Simulation summary

We ran r²SCAN on Sc2CN [R-3m] and found that its volume is 12.2 Å³/atom.
As measured, LiBr (Fm-3m) has a volume of 20.81 Å³/atom (diffraction). We ran r²SCAN on rock-salt lithium bromide [Fm-3m, No. 225] and found that its volume is 20.6 Å³/atom.